Q: What does r²SCAN give for CsBrF2 (R-3m) (+1.5% biaxial strain in the (0001) plane, other dimensions held)?
A: The average nearest-neighbor distance is 2.246 Å, the minimum distance from Br to its nearest neighbors is 1.970 Å and the longest Br–X distance (X = first-shell neighbor) is 1.970 Å.

Q: What does PBEsol give for CrW₃Si₈ (C222)?
A: The atomic volume is 12.9 Å^3/atom.

Task: estimate the PBEsol result for RbSrH₂F (P4/mmm).
Answer: C13 11.07 GPa, C33 102.8 GPa, C44 12.36 GPa, polycrystalline Poisson's ratio ν (Hill average) 0.242, isotropic aggregate V_P 4.005 km/s and S-wave velocity of the polycrystalline material 2.337 km/s

Task: estimate the PET-OMAD-S (machine-learned potential) result for wurtzite BP (P63mc) (-2% biaxial strain in the (0001) plane).
Answer: atomic volume 11.2 Å^3/atom
Experimentally, unstrained BP (F-43m) has a volume of 11.68 Å³/atom (diffraction).

Task: estimate the B3LYP+SOC result for HgZn3S4 (P-43m).
Answer: wavenumber of the lowest-lying optical phonon at the Brillouin zone centre (negative if imaginary) 53.72 cm-1

Task: estimate the HSE06 result for BaMg₄La (F-43m).
Answer: polycrystalline Poisson's ratio ν (Hill average) 0.259, isotropic aggregate V_P 3.912 km/s, S-wave velocity of the polycrystalline material 2.231 km/s and θ_D^el 234.7 K

Task: estimate the LDA result for Pb4SSe2Te (P4/mmm) (+1% biaxial strain in the (001) plane).
Answer: atomic volume 28.2 Å^3/atom

Q: What does optB88-vdW give for Al₂SeSCl₂ (P-1)?
A: The calculated VBM–CBM gap is 3.81 eV.

Task: estimate the HSE06 result for Zr₅Co (P4/mmm) (remark: without LO-TO splitting).
Answer: highest-frequency Γ mode without LO–TO splitting 213 cm-1

Task: estimate the OFR2 result for Y₂RuZn (P4/mmm).
Answer: atomic volume 20.6 Å^3/atom

Task: estimate the MACE-MPA-0 (machine-learned potential) result for MnNi5 (Cmmm).
Answer: wavenumber of the lowest-lying optical phonon at the Brillouin zone centre (negative if imaginary) 159.2 cm-1

Task: estimate the LDA result for Sr₄SnP (P4/mmm).
Answer: atomic volume 34.5 Å^3/atom